| formula | symmetry | case | lab value | method | remark | result |
|---|---|---|---|---|---|---|
| orthorhombic Ti15In6Bi2As | Fmmm | - | - | PET-OMAD-S (machine-learned potential) | - | volume 17.8 Å³/atom |
| Hf2Zr2MoC5 | R3m | neutral Hf-on-Zr antisite (site 1 of 2), 30-atom cell, from the pure elements | - | r²SCAN | doubtful: the cells may differ in a second way, such as a distortion that only some of them made, so their differences needn't come from the stated change | defect formation energy -0.19 eV |
| monoclinic Ag8In2Ga | C2/m | - | - | MS0 | doubtful: it includes the strain energy of another functional's geometry | energy of formation -0.06 eV/atom |
| YAgSe2 | P212121 | (001) surface, 6.8 Å film | - | HSE | - | ionization energy 6.88 eV |
| monoclinic Pb2SeTe | C2/m | neutral selenium vacancy (site 1 of 2), 36 atoms per supercell | undoped PbSe0.5Te0.5 (alloy, Fm-3m): band gap 0.3 eV (300 K, optical gap) | HSE | - | theoretical widest gap near the Fermi level 0.399 eV; theoretical gap between filled and empty levels 0.245 eV |
| orthorhombic Cu2GeS3 | Imm2 | phosphorus-for-sulfur substitution (next to 3 Cu and 1 Ge), 1 of 15 replaced | - | HSE | - | density of states within about 0.4 eV of the Fermi level 0.104 states/eV per atom |
| orthorhombic Hf2ZrN | Pnna | neutral interstitial zirconium, 32 atoms per supercell | - | vdW-DF3-opt1 | - | density of states within about 0.4 eV of the Fermi level 0.650 states/eV per atom |
| rhombohedral VIn3Ga | R-3m | - | - | PBEsol+DMFT | - | largest lasting moment of a d shell in the paramagnet 0.866 μB; largest instantaneous moment of a d shell 2.049 μB; mass enhancement of the quasiparticles 1.639 |
| H-type La2Si2O7 | P-1 | neutral La vacancy (site 1 of 4), 44-atom cell | - | r²SCAN | - | mean outward shift of the defect site's first shell of neighbours 0.157 Å; largest shift of a host atom 0.427 Å |
| monoclinic TaTi2Ni3Al18 | C2 | - | - | HSE | - | theoretical band gap 0.00 eV |
| rhombohedral Zr2Ti2VN5 | R-3m | hafnium-for-zirconium substitution, 1 of 8 replaced | - | r²SCAN | doubtful: the cells may differ in a second way, such as a distortion that only some of them made, so their differences needn't come from the stated change | density of states within about 0.4 eV of the Fermi level 0.441 states/eV per atom |
| trigonal HfTaSSe3 | P3m1 | neutral interstitial sulfur, 24 atoms per supercell | - | HSE06+D3(BJ) | doubtful: the average over energy may be far from the value at the Fermi level itself, and can even change the other way | density of states within about 0.4 eV of the Fermi level 0.097 states/eV per atom |
| MgSc2Au4In | R-3m | - | - | PET-OMAD-S (machine-learned potential) | - | shear modulus (Hill average) 34.71 GPa; Young's modulus (Hill average) 93.83 GPa; elastic constant C11 168.5 GPa; elastic constant C12 82.58 GPa; elastic constant C13 68.73 GPa; elastic constant C33 172.7 GPa |
| Sc5Pd4Al | - | (101)-oriented film, film thickness ~10 Å, {510}-oriented with respect to the parent cubic axes, Ni in place of the outermost Pd | - | HSE | - | work function 3.70 eV |
| orthorhombic CoGa2Al6 | Immm | (001) surface plane, slab thickness = 18.7 Å | - | MACE-MPA-0 (machine-learned potential) | - | surface energy 0.82 J/m2 |
| Hf3SnO8 | C2/m | neutral Hf vacancy (site 1 of 2), 36-atom cell | - | r²SCAN | - | net spin moment of the cell 4 μB; largest spin moment on one atom 0.825 μB |